BaMg2P2O8 (space group P-3), -2% biaxial strain in the (0001) plane | r²SCAN | mean atomic volume 15.0 Å³/atom
Ni<sub>2</sub>PtMn intermetallic (space group Pmmm) | PBEsol | mean atomic volume 12.1 Å³/atom
Au2CdSiSe4 (space group I-42m) | PBEsol (remark: without LO-TO splitting) | highest Γ-point phonon frequency 376 cm⁻¹
CaCdOS (space group P6<sub>3</sub>mc), ε_[0001] = +1%, uniaxial | TASK | computed band-gap energy 3.25 eV
Mg<sub>4</sub>Sn<sub>3</sub>S<sub>7</sub> (magnesium tin sulfide) (space group Imm2), P = 1.5 GPa | r2SCAN+D3(BJ)-ATM | mean atomic volume 20.2 Å³/atom
α-CsPbCl<sub>3</sub>, under biaxial strain of -2% in the (001) plane | SCAN | mean atomic volume 34.8 Å³/atom; vs experiment: unstrained CsPbCl3 (Pm-3m): volume 35.22 Å³/atom (diffraction)
BaScSnF (barium scandium tin fluoride) (space group P4/nmm) | PBEsol (remark: without LO-TO splitting) | highest Γ-point phonon frequency 224 cm⁻¹
LiLuRhSb (lithium lutetium rhodium antimonide) (space group F-43m), in the LiScRhSb lattice | SevenNet-0 (machine-learned potential) | K<sub>0</sub> 151 GPa
Al8P5Sb3 (space group Amm2) | PET-OMat-S (machine-learned potential) (remark: without LO-TO splitting) | highest Γ-point phonon frequency 415 cm⁻¹
Ga3AlPBi3 (space group Pmm2) | HSE06 | mean atomic volume 28.7 Å³/atom
Cs<sub>2</sub>SnF<sub>6</sub> (cesium tin fluoride) (space group Fm-3m) | r²SCAN | electron effective mass 0.69 m_e
UGe<sub>2</sub> (uranium germanide) (space group Cmmm), under biaxial strain of +4.5% in the (100) plane | LDA | net spin moment 0.57 μ_B/atom; vs experiment: unstrained UGe2 (Cmmm): saturation moment per atom 0.467 μB (low temperature)
LiSr<sub>2</sub>AuO<sub>4</sub> (lithium strontium gold oxide) (space group P4/mmm), under biaxial strain of -1% in the (001) plane | WC | orientationally averaged effective hole mass (harmonic average) 1.272 m_e
SrCa2Cr3Ni3P6 (space group F222), at 9 GPa | PBEsol | mean atomic volume 13.9 Å³/atom
hcp Ni (space group P63/mmc) | MEAM (force field) | θ<sub>D</sub> from elastic constants 487.4 K; vs experiment: Ni (Fm-3m): Debye temperature 440 K (calorimetric)
Ti2W2Co2NiPt (space group Cmmm), -0.5% biaxial strain in the (001) plane | HSE06 | average DOS within approximately ±0.2 eV of the Fermi level 0.594 states/eV per atom
Sc5Tl3 (space group P4/mmm) | r²SCAN (remark: doubtful: it includes the strain energy of another functional's geometry) | ΔE<sub>f</sub> -0.27 eV per atom
GeH<sub>3</sub>BrClF (space group Pnma) | HISS | computed minimum vertical band gap 4.713 eV | orientationally averaged effective hole mass (harmonic average) 2.565 m_e
SnB<sub>2</sub>MoO<sub>6</sub> (space group R-3) | MACE-MPA-0 (machine-learned potential) | softest optical mode frequency at q = 0 (negative if unstable) 86.19 cm⁻¹
Ir<sub>2</sub>BiAsS<sub>2</sub> (space group P2<sub>1</sub>) | r²SCAN | ΔE<sub>f</sub> -0.47 eV per atom
Rh<sub>3</sub>Ni intermetallic (space group P6<sub>3</sub>/mmc), P = 8 GPa | TASK | average DOS within approximately ±0.2 eV of the Fermi level 0.953 states/eV per atom | spin polarization ratio near the Fermi energy -26.12 % | maximum site-projected spin moment 1.014 μB
NaAuH<sub>2</sub>S<sub>2</sub> (space group Pm), in the NaAgH<sub>2</sub>S<sub>2</sub> lattice | r²SCAN | electron effective mass 0.24 m_e
USb<sub>2</sub> (uranium antimonide) (space group P4/nmm), ε = +1.5% along [110], all other strain components zero | HSE06 | average DOS within approximately ±0.4 eV of the Fermi level 0.326 states/eV per atom | maximum site-projected spin moment 2.033 μB; vs experiment: unstrained USb2 (P4/nmm): ordered moment 1.9 μB (single crystal, for U, elastic neutron scattering)
C<sub>18</sub>H<sub>14</sub>O<sub>2</sub>Se<sub>2</sub> (space group P-1), under biaxial strain of +1.5% in the (010) plane | r2SCAN+D3(BJ) (remark: doubtful) | orientationally averaged effective hole mass (harmonic average) 1.695 m_e
Co5NiSe8 (space group F-43m) | PBEsol | mean atomic volume 16.3 Å³/atom
BaIrAlO<sub>6</sub> (barium iridium aluminum oxide) (space group P-31c) | HSE06 (remark: doubtful: it includes the strain energy of another functional's geometry) | ΔE<sub>f</sub> -1.71 eV per atom
Ti8Co3Ag (space group P4/mmm) | PET-OMat-S (machine-learned potential) | mean atomic volume 15.1 Å³/atom
Ga<sub>4</sub>Al<sub>2</sub>As<sub>3</sub>Bi<sub>3</sub> (space group P3m1) | SG4 | softest optical mode frequency at q = 0 (negative if unstable) 25.01 cm⁻¹
MgPb<sub>3</sub>S<sub>2</sub>Se<sub>2</sub> (space group R-3m) | PBEsol | mean atomic volume 24.9 Å³/atom
WV<sub>2</sub>CN<sub>2</sub> (space group Fmmm), in the CrV<sub>2</sub>CN<sub>2</sub> lattice | PBEsol | mean nearest-neighbour distance 2.022 Å | avg. NN distance at the W site (6 neighbors) 2.057 Å
Au<sub>8</sub>Cd<sub>3</sub> intermetallic (space group C2/m), in the Au<sub>8</sub>Ag<sub>3</sub> lattice | r2SCAN+SOC | average DOS within approximately ±0.4 eV of the Fermi level 0.276 states/eV per atom
Pb<sub>3</sub>Nb<sub>2</sub>SnO<sub>9</sub> (lead niobium tin oxide) (space group P-3m1) | HSE06 | computed band-gap energy 0.00 eV